Simulation summary

[PET-MAD-S 1.6 (machine-learned potential)] trigonal Y9In3O2 (P-3m1, #164), Cd on the In site (CdIn) (site 1 of 2), 1-in-6 replacement: substitution energy E_sub = 0.86 eV
[HISS] monoclinic Fe3Ir8 (C2/m, #12): theoretical bandgap = 0.00 eV
[SevenNet-0 (machine-learned potential)] orthorhombic In3Al2P2As3 (Imm2, #44), neutral As-on-Al antisite defect (AsAl) (next to 4 As), 30 atoms per supercell, pure elements as reference: defect formation energy = 1.49 eV
[r2SCAN+SOC] trigonal TiMo3Si2C6 (P3m1, #156), vanadium on the Ti site, 1-in-4 replacement: substitution energy E_sub = 0.60 eV
[r2SCAN+SOC] monoclinic Hf3Rh2CuGaAl2 (Cm, #8), neutral Hf vacancy (VHf) (site 2 of 2), 27-atom supercell: N(E) within ~0.4 eV of E_F = 0.454 states/eV per atom
[GGA-PBEsol] trigonal Zr3Ta3Al2C4 (P3m1, #156), neutral Al-on-Ta antisite defect (AlTa) (site 2 of 3), 36-atom supercell: N(E) within ~0.4 eV of E_F = 0.327 states/eV per atom
[r²SCAN] tetragonal TiVAs (P4/nmm, #129), (100) face, 8.9 Å thick: average nearest-neighbour interatomic distance = 2.529 angstrom, geometric slab thickness excluding atomic radii = 7.372 angstrom, min. internuclear distance = 2.457 angstrom
[GGA-PBEsol] tetragonal NaAuC2 (P4/mmm, #123), (110) face, 10.5 Å thick: electron affinity (EA) = 4.08 eV
[vdW-DF-cx] trigonal La2Pd6B (P-3m1, #164), neutral B self-interstitial (B_i), 27-atom supercell: N(E) within ~0.4 eV of E_F = 0.307 states/eV per atom
[HSE06] LaOH (F-43m), (110) surface, 11.9 Å film: surface formation energy = 0.74 J m-2
[r²SCAN] Pd3Cu5 (Cmmm): ΔE_f = -0.11 eV per atom
[QSGW] c-BAs: theoretical bandgap = 1.80 eV; vs measured: band gap 1.82 eV (cubic (zinc blende), single crystal, 300 K, UV-visible absorption)